Task: estimate the PBEsol result for SrCd$_4$La in F-43m.
Answer: formation energy -0.3 eV/atom

Q: What does r2SCAN give for ZrGeO$_4$ in P-4m2?
A: The formation energy is -2.5 eV/atom.

Q: What does rVV10 give for PbGeSe$_3$ in P3m1?
A: The formation energy is -0.2 eV/atom.

Experiment gives GaP (sphalerite, F-43m) a formation enthalpy of -24.4 kcal/mol (298 K, dissociation pressure).
Task: estimate the AM05 result for wurtzite GaP in P63mc (remark: doubtful: it includes the strain energy of another functional's geometry).
Answer: formation energy -0.4 eV/atom

Q: What does PBE give for SrEu$_3$O$_4$ in Pm-3m?
A: The formation energy is -2.8 eV/atom.

Q: What does r2SCAN+rVV10 give for ZrWS4 in P-6m2 (remark: doubtful: it includes the strain energy of another functional's geometry)?
A: The formation energy is -1.2 eV/atom.

Q: What does LDA give for AuGaSe2 in I-42m (remark: doubtful: it includes the strain energy of another functional's geometry)?
A: The formation energy is 0.2 eV/atom.

Task: estimate the rev-vdW-DF2 result for Pb$_5$C$_4$Ge in R3m.
Answer: formation energy 1.3 eV/atom

Q: What does PET-OMat-S (machine-learned potential) give for LiCd$_3$ in P6$_3$/mmc?
A: The formation energy is -0.2 eV/atom.

Task: estimate the MACE-MPA-0 (machine-learned potential) result for LaYO$_3$ in R3c.
Answer: formation energy -3.6 eV/atom

Task: estimate the SevenNet-l3i5 (machine-learned potential) result for HfZr$_2$VN$_4$ in Pmm2.
Answer: formation energy -1.5 eV/atom

Measurements on ZnS (F-43m) find a formation enthalpy of -205.98 kJ/mol (298 K, more stable of two crystalline forms).
Q: What does PET-MAD-S 1.6+D3(BJ) (machine-learned potential) give for ZnS in P6$_3$/mmc (input structure in space group P63/mmc)?
A: The formation energy is -0.8 eV/atom.

Q: What does PBE give for cubic Sn3TlN in Pm-3m?
A: The formation energy is 0.5 eV/atom.

Q: What does MACE-MPA-0 (machine-learned potential) give for layered perovskite KLaTiO$_4$?
A: The formation energy is -3.2 eV/atom.

Task: estimate the PBEsol result for MgCuPCl in I-4m2 (remark: doubtful: it includes the strain energy of another functional's geometry).
Answer: formation energy -0.5 eV/atom

Q: What does PBE+D3(BJ) give for CdHgSe$_2$ in P4/mmm (initial space group Amm2) (remark: doubtful: it includes the strain energy of another functional's geometry)?
A: The formation energy is -0.3 eV/atom.

Experiment gives RuTi (Pm-3m) a formation enthalpy of -154 kJ/mol (calorimetry).
Task: estimate the LDA result for B2 RuTi in Pm-3m.
Answer: formation energy -0.8 eV/atom

Q: What does MACE-MPA-0 (machine-learned potential) give for TiTaNi4 in F-43m?
A: The formation energy is -0.3 eV/atom.

Q: What does LDA give for RbNaH2O2 in Pm (remark: doubtful: it includes the strain energy of another functional's geometry)?
A: The formation energy is -1.4 eV/atom.

Task: estimate the r2SCAN result for wurtzite SiGe in P6$_3$mc (remark: doubtful: it includes the strain energy of another functional's geometry).
Answer: formation energy 0.0 eV/atom

Task: estimate the PET-OMat-S (machine-learned potential) result for SnSSe in P2/m (remark: doubtful: it includes the strain energy of another functional's geometry).
Answer: formation energy -0.3 eV/atom

Task: estimate the PBEsol result for Zn5HgS6 in P3m1.
Answer: formation energy -0.7 eV/atom

Q: What does LDA give for TaWRe in Amm2 (remark: doubtful: it includes the strain energy of another functional's geometry)?
A: The formation energy is -0.1 eV/atom.

Task: estimate the SevenNet-l3i5 (machine-learned potential) result for PtPbSi in F-43m.
Answer: formation energy -0.1 eV/atom